Within r2SCAN, cubic LuAuSn [F-43m] is found to have an atomic volume of 24 Å^3/atom. As measured, LuAuSn (F-43m) has a volume of 23.58 Å³/atom (diffraction).
Zr2SnO5 [P21/c] was studied in r2SCAN, where its atomic volume equals 13 Å^3/atom.
RbNa2Ag3As2 [R-3m] was studied in r²SCAN+rVV10, where its atomic volume equals 24 Å^3/atom.
LuCl3 [Cmcm] was studied in r²SCAN+rVV10, where its atomic volume equals 23 Å^3/atom.
Na2TiO3 [Fddd] was studied in r²SCAN+rVV10, where its atomic volume equals 11 Å^3/atom.
Cu7Si3 [Im-3m] was studied in r2SCAN, where its atomic volume equals 13 Å^3/atom.
cubic Li2PtGe [F-43m] was studied in r2SCAN, where its atomic volume equals 14 Å^3/atom.
orthorhombic NaBP2O7 [Cmce] was studied in r²SCAN+rVV10, where its atomic volume equals 14 Å^3/atom.
Within r²SCAN+rVV10, Au2HgAs2 [Cmcm] is found to have an atomic volume of 24 Å^3/atom.
Within rev-vdW-DF2, tetragonal HfGePo [P4/nmm] is found to have an atomic volume of 24 Å^3/atom.
LiCdSb2 [P4/mmm] was studied in r2SCAN, where its atomic volume equals 23 Å^3/atom.
tetragonal LiBa2CuH6 [P4/mmm] was studied in HSE06, where its atomic volume equals 12 Å^3/atom.
tetragonal SrPd3P [P4mm] was studied in r2SCAN, where its atomic volume equals 19 Å^3/atom.
Within r²SCAN+rVV10, tetragonal LaNiSi [I41md] is found to have an atomic volume of 20 Å^3/atom.
trigonal SrNb2O6 [P-3] was studied in HSE06, where its atomic volume equals 14 Å^3/atom. When SrNb2O6 (P21/c) is measured, the volume is 13.18 Å³/atom (diffraction).
Within r²SCAN+rVV10, hexagonal Sc6RhTe2 [P-62m] is found to have an atomic volume of 22 Å^3/atom. When it is measured, the volume is 22.00 Å³/atom (diffraction).